DFT results

Task: estimate the SevenNet-l3i5 (machine-learned potential) result for a two-dimensional structure of GaAl2In3S6 (remark: doubtful: the cell and its end members may not have kept one structure).
Answer: energy of mixing from InGaS2 and InAlS2 as such sheets -7.587 meV/atom

Task: estimate the PBEsol+D3 result for orthorhombic In2SeS (Pmn2_1, #31).
Answer: hole mass (harmonic mean over directions) 0.288 m_e

Q: What does PBE give for the (100) surface of Fe2CoNi (I4/mmm) (3.6 Å film)?
A: The density of states within about 0.2 eV of the Fermi level is 1.270 states/eV per atom, the spin polarisation near the Fermi level is -72.96 % and the largest spin moment on one atom is 2.967 μB.

Task: estimate the PBEsol result for the (110) surface of tetragonal Al3CuNiPt (P4mm, #99) (4.2 Å film).
Answer: surface energy 1.39 J/m2

Task: estimate the r2SCAN result for monoclinic InScY2N4 (C2/m, #12).
Answer: hole mass (harmonic mean over directions) 0.641 m_e

Q: What does r2SCAN give for a neutral Mo vacancy (site 4 of 5) in W3Mo5N8 (Pm) (32-atom cell)?
A: The mean outward shift of the defect site's first shell of neighbours is 0.036 Å and the largest shift of a host atom is 0.197 Å.

Q: What does PBE give for a (001)-oriented slab of ZrSb (about 8 Å thick, with As for the outermost Sb)?
A: The work function is 3.65 eV.

Task: estimate the PBE result for Se incorporated on the S sublattice (SeS) in rhombohedral ScS (R-3m, #166) (under +3% of biaxial strain in the (111) plane, 1 in 16).
Answer: lattice constant a 3.803 Å, lattice constant c 8.830 Å, mean distance from the doped site to its 6 nearest neighbours 2.759 Å and change in volume per atom 0.682 %

Q: What does LDA give for TaNbO5 (Amm2)?
A: The volume is 13.5 Å³/atom.

Q: What does PBE give for the (100) surface of orthorhombic TaCrO4 (Cmmm, #65) (9.8 Å film) (remark: doubtful)?
A: The largest spin moment on one atom is 2.467 μB.

Task: estimate the PBEsol result for the (0001) surface of omega-phase Ti (3.7 Å film).
Answer: calculated band gap 0.00 eV
When bulk Ti (P63/mmc) is measured, the band gap is 0 eV (a metal, no gap).

Q: What does PBEsol give for the (11-20) surface of hexagonal CoMnGe (P6_3/mmc, #194) (8.0 Å film)?
A: The mean distance to the nearest neighbour is 2.386 Å, the distance between the film's outermost nuclei is 6.355 Å and the shortest distance between two atoms is 2.281 Å.

Q: What does PBEsol give for HfSiO4 (I-4m2)?
A: The lattice constant a is 3.712 Å, the lattice constant c is 9.773 Å, the density is 6.674 g/cm³, the mean distance to the nearest neighbour is 1.829 Å and the mean distance from Hf to its 6 nearest neighbours is 2.039 Å.
When HfSiO4 (hafnon (zircon type), I41/amd) is measured, the density is 6.97 g/cm³.

Task: estimate the PBE result for a neutral vacancy on the Ge sublattice (VGe) in rhombohedral SnMg2GeO6 (R3, #146) (40-atom cell).
Answer: mean outward shift of the defect site's first shell of neighbours 0.295 Å and largest shift of a host atom 0.345 Å

Q: What does r2SCAN give for a (11-20)-oriented slab of TaN (about 10 Å thick, with V for the outermost Ta)?
A: The density of states within about 0.2 eV of the Fermi level is 0.165 states/eV per atom, the spin polarisation near the Fermi level is -3.87 % and the largest spin moment on one atom is 1.248 μB.

Task: estimate the LDA result for Mo2Se3Te (Cm).
Answer: hole mass (harmonic mean over directions) 0.993 m_e